Calculated properties

* MgPb4Se5 (No. 12), (1 0 0) surface, film 6.1 angstroms in thickness: DFT-PBEsol ionization potential 4.6 eV
* TiMnPtAl (No. 216), (1 1 0) surface, film 8.5 angstroms in thickness: DFT-r2SCAN ionization potential 4.7 eV
* anatase TiO2 (I41/amd), (101) surface, 14.0 Å film: r²SCAN+D3(BJ)-ATM ionization potential 7.7 eV; vs experiment: ionisation energy 8.07 eV ((101) face, photoelectron spectroscopy)
* BeP2 (beryllium diphosphide) (No. 14), (1 0 0) surface, film 7.9 angstroms in thickness: r²SCAN+D3(BJ)-ATM ionization potential 5.2 eV
* Ba2MgBi2 (No. 36), (1 1 0) surface, film 19.2 angstroms in thickness: DFT-HSE06 ionization potential 3.0 eV
* LiCN4H2O, free-standing 2D crystal: vdW-DF3-opt2 ionization potential 6.1 eV
* SrAg2GeS4 (No. 23), (0 0 1) surface, film 7.6 angstroms in thickness: optB88-vdW ionization potential 5.7 eV
* ZnInAsTe (No. 160), (11-20) surface, film 8.6 angstroms in thickness: DFT-PBEsol ionization potential 5.1 eV
* AgTl2CrCl6 (No. 12), (0 1 0) surface, film 13.8 angstroms in thickness: DFT-r2SCAN ionization potential 6.9 eV
* MgF2, (110) film, about 10 Å thick, with Br for the outermost F: DFT (LDA) ionization potential 5.0 eV
* AgInHfS3 (Cmcm), (010) surface, 22.5 Å film: DFT-r2SCAN ionization potential 5.0 eV
* K2Ag2GeSe4 (No. 70), (0 1 0) surface, film 10.2 angstroms in thickness: DFT-PBEsol ionization potential 5.1 eV
* HgZn4Se2Te3 (R3m), (11-20) surface, 8.5 Å film: DFT-r2SCAN ionization potential 5.5 eV
* CeSiO4 (I41/amd), (100) surface, 10.5 Å film: DFT-r2SCAN ionization potential 7.4 eV
* InAl2NAs2, (11-20) slab, ~8 Å thick, indexed on the ordered crystal's axes, outermost As replaced by P: DFT-PBEsol ionization potential 5.4 eV
* LuFeO3 orthoferrite, (1 0 0) surface, film 8.3 angstroms in thickness: DFT-r2SCAN ionization potential 4.9 eV